First-principles data

Q: What does DFT (PBEsol) give for trigonal C₂MoTa in P3̄m1, No. 164 (remark: without LO-TO splitting)?
A: The top optical phonon is 670 cm-1.

Task: estimate the DFT (PBEsol) result for trigonal C₃HfMoW in P3m1, No. 156 (remark: without LO-TO splitting).
Answer: top optical phonon 669 cm-1

Q: What does PET-OMAD-S (machine-learned potential) give for tetragonal Mo₂Ta in I4/mmm, No. 139 (remark: without LO-TO splitting)?
A: The top optical phonon is 266 cm-1.

Task: estimate the PET-OMAD-S (machine-learned potential) result for rock salt magnesium oxide (at 3 GPa) (remark: without LO-TO splitting).
Answer: top optical phonon 414 cm-1
As measured, MgO (rocksalt, Fm-3m) at ambient pressure has a highest zone-centre phonon of 396 cm⁻¹ (single crystal, 300 K, infrared spectroscopic ellipsometry).

Q: What does PBE+rVV10L give for hcp magnesium (+1.5% biaxial strain in the (10-10) plane) (remark: without LO-TO splitting)?
A: The top optical phonon is 242 cm-1.
Measurements on unstrained Mg (hcp, P63/mmc) find a highest zone-centre phonon of 7.23 THz (290 K, Γ3+ mode, from force-constant fit to measured phonon data).

Q: What does r2SCAN meta-GGA give for AuCu3-type LaPd₃ (-1.2% biaxial strain in the (001) plane) (remark: without LO-TO splitting)?
A: The top optical phonon is 156 cm-1.

Task: estimate the Stillinger-Weber (force field) result for zinc-blende ZnSe in F-43m (+2.4% biaxial strain in the (001) plane) (remark: without LO-TO splitting).
Answer: top optical phonon 334 cm-1
In experiments on unstrained ZnSe (zinc blende, F-43m), the highest zone-centre phonon is 205 cm⁻¹ (powder, 300 K, Raman scattering).

Q: What does DFT (PBEsol) give for stishovite (silica) (remark: without LO-TO splitting)?
A: The top optical phonon is 926 cm-1.
In experiments on it, the highest zone-centre phonon is 967 cm⁻¹ (rutile (stishovite), Raman scattering).

Task: estimate the DFT (PBEsol) result for griceite (lithium fluoride) (+1% uniaxial strain along [001]) (remark: without LO-TO splitting).
Answer: top optical phonon 323 cm-1
In the lab, unstrained LiF (Fm-3m) shows a highest zone-centre phonon of 305.2 cm⁻¹.

Task: estimate the non-SCC DFTB (tight binding) result for w-boron nitride (-1% biaxial strain in the (10-10) plane) (remark: without LO-TO splitting).
Answer: top optical phonon 985 cm-1
When unstrained BN (hexagonal layered (h-BN), P63/mmc) is measured, the highest zone-centre phonon is 1365 cm⁻¹ (powder, Raman spectroscopy).

Q: What does DFT (PBEsol) give for hexagonal close-packed yttrium (+1.5% biaxial strain in the (0001) plane, other dimensions held) (remark: without LO-TO splitting)?
A: The top optical phonon is 154 cm-1.

Task: estimate the DFT (PBEsol) result for 3R-silver gallium oxide (remark: without LO-TO splitting).
Answer: top optical phonon 653 cm-1
Measurements on it find a highest zone-centre phonon of 674 cm⁻¹ (3-layer polytype, powder, Raman).

Task: estimate the DFT (PBEsol) result for cubic K2SiF6 in Fm-3m (remark: without LO-TO splitting).
Answer: top optical phonon 723 cm-1
Experimentally, it has a highest zone-centre phonon of 722 cm⁻¹ (cubic, powder, infrared and INS).

Task: estimate the DFT-LDA result for B1 lead sulfide (remark: without LO-TO splitting).
Answer: top optical phonon 79 cm-1
When PbS (Fm-3m) is measured, the highest zone-centre phonon is 65.04 cm⁻¹ (300 K, zone-centre TO phonon).

Task: estimate the PET-OMat-S (machine-learned potential) result for AlB2-type magnesium diboride (-2.4% biaxial strain in the (11-20) plane, other dimensions held) (remark: without LO-TO splitting).
Answer: top optical phonon 713 cm-1

Q: What does DFT (PBEsol) give for antiperovskite InNTi₃ (remark: without LO-TO splitting)?
A: The top optical phonon is 603 cm-1.

Q: What does DFT (PBEsol) give for rhombohedral C₂MoNbTa in R3m, No. 160 (remark: without LO-TO splitting)?
A: The top optical phonon is 646 cm-1.

Q: What does MACE-MPA-0 (machine-learned potential) give for tetragonal As₂BIn₂Sb in I4̄m2, No. 119 (remark: doubtful: it relaxed to a cell whose proportions differ from the given one's by over 8%; without LO-TO splitting)?
A: The top optical phonon is 371 cm-1.

Q: What does DFT (PBEsol) give for Lu in P63/mmc (at 0.5 GPa) (remark: without LO-TO splitting)?
A: The top optical phonon is 129 cm-1.

Task: estimate the DFT (PBEsol) result for tetragonal Al₂GaN₃ in I4̄m2, No. 119 (remark: without LO-TO splitting).
Answer: top optical phonon 766 cm-1

Task: estimate the DFT (PBEsol) result for trigonal AlAs₂Ga in P3m1, No. 156 (remark: without LO-TO splitting).
Answer: top optical phonon 354 cm-1

Q: What does PET-MAD-S 1.6 (machine-learned potential) give for LaAg3B2 in P6/mmm (remark: without LO-TO splitting)?
A: The top optical phonon is 444 cm-1.

Q: What does r2SCAN meta-GGA give for TiHfCN in P4/mmm (remark: without LO-TO splitting)?
A: The top optical phonon is 632 cm-1.

Q: What does DFT (PBEsol) give for trigonal Pb₃STe₂ in P3̄m1, No. 164 (remark: without LO-TO splitting)?
A: The top optical phonon is 177 cm-1.

Q: What does DFT (PBEsol) give for tetragonal Al₂As₃In in I4̄m2, No. 119 (remark: without LO-TO splitting)?
A: The top optical phonon is 367 cm-1.

Q: What does MACE-MPA-0 (machine-learned potential) give for B2 CuPd (+2% uniaxial strain along [110], other dimensions held) (remark: without LO-TO splitting)?
A: The top optical phonon is 198 cm-1.

Q: What does r2SCAN meta-GGA give for trigonal MoNbP₃Ta in P3m1, No. 156 (remark: without LO-TO splitting)?
A: The top optical phonon is 410 cm-1.

Task: estimate the r2SCAN meta-GGA result for tetragonal MoPd₃ in I4/mmm, No. 139 (remark: without LO-TO splitting).
Answer: top optical phonon 222 cm-1

Task: estimate the DFT (PBEsol) result for orthorhombic Ga₃P₂Sb in Imm2, No. 44 (remark: without LO-TO splitting).
Answer: top optical phonon 362 cm-1
Measurements on Ga3P2Sb (alloy, F-43m) find a highest zone-centre phonon of 335 cm⁻¹ (film, Raman scattering).

Q: What does PET-OMAD-S (machine-learned potential) give for GaScAl2N4 in R-3m (remark: without LO-TO splitting)?
A: The top optical phonon is 749 cm-1.

Task: estimate the DFT (PBEsol) result for rock salt tantalum carbide (+1% biaxial strain in the (001) plane) (remark: without LO-TO splitting).
Answer: top optical phonon 572 cm-1

Q: What does PET-OMAD-S (machine-learned potential) give for hexagonal lanthanum oxide in P3̄m1, No. 164 (at 8 GPa) (remark: doubtful: it relaxed to a cell whose proportions differ from the given one's by over 8%; without LO-TO splitting)?
A: The top optical phonon is 396 cm-1.
Experimentally, La2O3 (P-3m1) at ambient pressure has a highest zone-centre phonon of 408 cm⁻¹ (single crystal, Raman spectroscopy).